AlSiTe (R-3m) was studied in HSE06, where its computed least direct gap equals 1.99 eV.
Zr₄GeC₂ (Cmcm) was studied in r²SCAN+rVV10, where its shear modulus equals 102 GPa and its Young's modulus equals 255 GPa.
AgVI₃ (C2/m) was studied in r²SCAN+U+rVV10, where its volume equals 33.6 Å³/atom.
Within B3LYP, rock-salt MgSe (Fm-3m) is found to have a computed least direct gap of 3.77 eV, a density of 4.07 g/cm³ and an energy above competing phases of 126 meV/atom. Experiment gives it a density of 4.21 g/cm³ (rock salt). Experiment gives MgSe (zinc blende, F-43m) a band gap of 4.05 eV (300 K).
Within r2SCAN, Y₂CoAl₈ (P4/mmm) is found to have a mean energy of a set of vacancies of 1.30 eV.
Hf₂AlN MAX phase (10-10) was studied in r2SCAN, where its work function equals 3.75 eV.
Within r²SCAN+rVV10, Zr3SnC (Pm-3m) is found to have a volume of 18.9 Å³/atom.
Within r²SCAN+U, at the excited state's structure, Tl₂LaCl₅ (Pnma) is found to have a depth of Ce³⁺'s 5d level below the conduction band of 0.68 eV.
Barium-site potassium in Ba₃SnO₅ (P4/ncc) was studied in r²SCAN, against HSE06's band edges, where its dopant acceptor level above the valence-band top equals 0.85 eV and its defect's deepest level, from the nearer band edge equals 0.85 eV.
Fe2GeSi (P4/mmm) was studied in PBEsol, where its density equals 8.07 g/cm³, its energy above competing phases equals 80 meV/atom and its states at Fermi level equals 0.16 per eV per atom.
Within r²SCAN+rVV10, Sr₂MgSb₂ (Cmc2₁) is found to have an elongation of the equilibrium shape of 1.07 and a mean surface energy of the equilibrium shape of 0.74 J/m².
ordered In₀.₅Al₀.₅O (0001) (R-3m) was studied in r2SCAN, where its work function equals 3.88 eV.
Sc₄CS₂ (Cmmm) was studied in r²SCAN+rVV10, where its elongation of the equilibrium shape equals 1.14, its flatness of the equilibrium shape equals 1.037, its share of the equilibrium shape on its main form of face equals 65 %, its mean surface energy of the equilibrium shape equals 1.06 J/m², its formation energy of a 5 nm particle equals -1.336 eV per atom and its sphericity of the equilibrium shape equals 0.83.
tetragonal GeS₂ (I-42d) was studied in r2SCAN, where its electronic permittivity by r2SCAN equals 5.53.
NiCu₈ (1 1 0) (I4/mmm) (ISPIN = 1) was studied in r2SCAN, where its work function equals 4.58 eV.
Within r2SCAN, Pd₅B₂ (C2/c) is found to have a volume of 12.4 Å³/atom. As measured, Pd5B2 (C2/c) has a volume of 12.29 Å³/atom (diffraction).
Within the study of adsorption in HSE06 (starting from r²SCAN's structures), NaCr₃O₈ (0 0 1) (C2/m) is found to have an adsorption energy of OH by HSE06 of 2.64 eV.
xenotime-type ScAsO₄ was studied in HSE06, where its computed band gap equals 6.02 eV.
NbV₃O₈ (1 0 0) (Cmmm) (on: cation) was studied in r²SCAN+U, where its adsorption energy of H2O on a metal or metalloid ion equals -1.06 eV, its adsorption energy of NH3 on a metal or metalloid ion equals -1.32 eV and its adsorption energy of H2O on a metal or metalloid ion less that of NH3 equals 0.26 eV.
Sc₃HgN (Pm-3m) was studied in r²SCAN+rVV10, where its shear modulus equals 97 GPa and its Young's modulus equals 231 GPa.
Within r²SCAN+U+rVV10, Ti₄NbO₈ (2 0 -1) (Cm) is found to have a surface energy of 0.83 J/m2.
Sc₂Rh₃Zn (P-3m1) was studied in r2SCAN, where its density equals 8.40 g/cm³, its energy above competing phases equals -16 meV/atom, its cohesive energy equals 5.24 eV/atom and its states at Fermi level equals 0.23 per eV per atom.
Within r²SCAN+rVV10, Ag₂GaBSe₄ (P1) (ISPIN = 1) is found to have a volume of 21.4 Å³/atom.
Ruddlesden-Popper SrLa2Al2O7 (I4/mmm) was studied in HSE06, where its computed least direct gap equals 4.68 eV and its computed band gap with spin-orbit coupling equals 4.40 eV.